DFT results

At the r2SCAN level, Ga2Ti5N3 (R-3m, no. 166) shows a B_0 of 185 GPa.
At the PBEsol level, BaCo2Ge2 (I4/mmm, no. 139) shows a B_0 of 74 GPa.
According to r2SCAN, Nb2Pt3 (I4/mmm, no. 139) has a B_0 of 244 GPa.
At the r2SCAN level, ZrTa3N6 (P2_1/m, no. 11) shows a B_0 of 324 GPa.
According to r2SCAN, rock-salt RbI (Fm-3m) has a B_0 of 11 GPa. As measured, RbI (Fm-3m) has a bulk modulus of 10.6 GPa (300 K).
According to r2SCAN, NiGeP (P2_1/c, no. 14) has a B_0 of 132 GPa.
According to r2SCAN, CrZr2S4 (C2/m, no. 12) has a B_0 of 69 GPa.
At the r2SCAN level, BaSrO2 (R-3m, no. 166) shows a B_0 of 83 GPa.
According to r2SCAN, LaPd2ZnAl (P4/nmm, no. 129) has a B_0 of 99 GPa.
At the r2SCAN level, Hf2ZnC (P6_3/mmc, no. 194) shows a B_0 of 133 GPa.
According to r2SCAN, HgGa4P4Se (R3m, no. 160) has a B_0 of 79 GPa.
At the r2SCAN level, YV6Sn4Sb2 (P6/mmm, no. 191) (spin-paired calculation) shows a B_0 of 131 GPa.
At the r2SCAN level, BaFeO3 (P4/mbm, no. 127) shows a B_0 of 124 GPa. In the lab, BaFeO3 (Pm-3m) shows a bulk modulus of 120 GPa (powder X-ray diffraction in a diamond-anvil cell to 50 GPa).
According to r2SCAN, Y2In (P6_3/mmc, no. 194) has a B_0 of 57 GPa.
At the r2SCAN level, Ti6GaC4 (Cmcm, no. 63) shows a B_0 of 197 GPa.
According to r2SCAN, LiY2TlO (P4/mmm, no. 123) has a B_0 of 81 GPa.
According to r2SCAN, SrCd2P2 (P-3m1, no. 164) has a B_0 of 59 GPa.
At the r2SCAN level, MgPd4Au4 (I4/mmm) shows a B_0 of 156 GPa.
At the r²SCAN+U level, CuFe2V3O12 (P-1) shows a B_0 of 102 GPa.
According to r2SCAN, ScPdGa (Pnma, no. 62) has a B_0 of 115 GPa.
At the r2SCAN level, TiCoPt (Pmmn, no. 59) shows a B_0 of 187 GPa.
According to r2SCAN, Nb2Mn9Ge8 (Pnma, no. 62) has a B_0 of 104 GPa.
According to r²SCAN+rVV10, AlAsO4 (I-4, no. 82) has a B_0 of 23 GPa. Experimentally, AlAsO4 (trigonal, P3121) has a bulk modulus of 36 GPa.
According to r²SCAN+rVV10, KAgSe (P4/nmm) has a B_0 of 34 GPa.